With r2SCAN meta-GGA, we obtain for GeBr₂ (space group Fd3̄m) a density of 4.18 g/cm³, an energy above competing phases of 38 meV/atom and a cohesive energy of 2.73 eV/atom.
Calculations on nickel gold sulfide (NiAu₄S₃) (space group P2) with r²SCAN+rVV10 yield a density of 10.01 g/cm³, an energy above competing phases of 162 meV/atom and a cohesive energy of 3.71 eV/atom.
Calculations on the (10-2) surface of Ca2TiVN4 (space group P21/m) with r2SCAN meta-GGA yield a work function of 2.27 eV.
Calculations on the (21-31) surface of Bi6IrO12 (space group R-3) with r2SCAN meta-GGA (remark: perhaps lowered by a distortion) yield a surface energy of 0.43 J/m2.
With r²SCAN+rVV10, we obtain for Cu2NiWS5 (space group Ibam) a volume of 20.9 Å³/atom.
Calculations on zinc aluminum silicide (ZnAl₂Si₂) (space group Cmcm) with r2SCAN meta-GGA yield a formation energy of 0.05 eV/atom.
Calculations on lead copper oxide (PbCuO₂) (space group Imma) with SCAN yield a formation energy of -0.94 eV/atom.
With r²SCAN+rVV10, we obtain for strontium germanide (SrGe₄) (space group R3̄m) a computed band gap of 0.00 eV.
With r2SCAN meta-GGA, we obtain for Sc2TaOs5B2 (space group P4/mbm) a formation energy of -0.52 eV/atom.
Calculations on tin molybdenum selenide (SnMo₂Se₅) (space group P2₁/m) with r²SCAN+rVV10 yield a net magnetic moment of 0.00 μB/atom.
Calculations on copper technetium nitride (CuTcN₂) (space group P6̄m2) with HSE06 hybrid DFT yield a computed least direct gap of 1.13 eV.
Calculations on nickel molybdenum telluride (NiMo₆Te₆) (space group C2/m) with r²SCAN+rVV10 yield a volume of 24.4 Å³/atom.
With r2SCAN meta-GGA, we obtain for calcium tantalum copper arsenide (CaTaCu₂As₃) (space group C2) a density of 6.31 g/cm³ and a cohesive energy of 4.28 eV/atom.
Calculations on the (112̄1) surface plane of silver gallium sulfide (AgGaS₂) (space group P6₃/mmc) with r2SCAN meta-GGA (remark: perhaps lowered by a distortion) yield a surface energy of 0.26 J/m2.
With HSE06 hybrid DFT, we obtain for β-NaFeO2-type MgSiN₂ a computed band gap of 5.55 eV. Experiment gives it a band gap of 5.6 eV (wurtzite-type superstructure, orthorhombic, powder, X-ray absorption and emission spectroscopy).
Calculations on cubic perovskite BaNbO3 (space group Pm-3m) with r2SCAN meta-GGA yield a density of 6.70 g/cm³, an energy above competing phases of -21 meV/atom and a cohesive energy of 6.51 eV/atom.
With r2SCAN meta-GGA, we obtain for Li₄O(O₂) (space group C2/m) a volume of 8.3 Å³/atom.
Calculations on intermetallic Rh₄Cu (space group R3̄m) with r2SCAN meta-GGA yield a volume of 13.4 Å³/atom.
With r²SCAN+rVV10, we obtain for manganese cobalt phosphide (Mn₃CoP₃) (space group Cmcm) a formation energy of -0.56 eV/atom.
With r²SCAN+rVV10, we obtain for Hf3P2S3 (space group P3m1) a volume of 20.6 Å³/atom.
Calculations on cesium lithium chloride (Cs₂LiCl₃) (space group Pnma) with PBE0 yield a computed least direct gap of 7.07 eV, a density of 3.08 g/cm³ and an energy above competing phases of 10 meV/atom.
Calculations on intermetallic La₂MgCo₄ (space group Cmmm) (double counting: fixed, kelvin: 600) with PBEsol+DMFT at 600 K with a fixed double counting yield a magnetic ions' share of the states at the poorer edge of the gap by DMFT, taken as 0 if there is no gap or a wide band sets it of 0.00 %.
With r2SCAN meta-GGA, we obtain for cubic BaF₂ (space group Fm3̄m) a density of 4.90 g/cm³, an energy above competing phases of -848 meV/atom and a cohesive energy of 5.45 eV/atom. In experiments on BaF2 (Fm-3m), the density is 4.89 g/cm³ (printed as specific gravity) and the cohesive energy is 5.31 eV per atom (heats of formation).
With r2SCAN meta-GGA, we obtain for scandium germanide (Sc₆Ge) (space group C2/m) a formation energy of -0.28 eV/atom.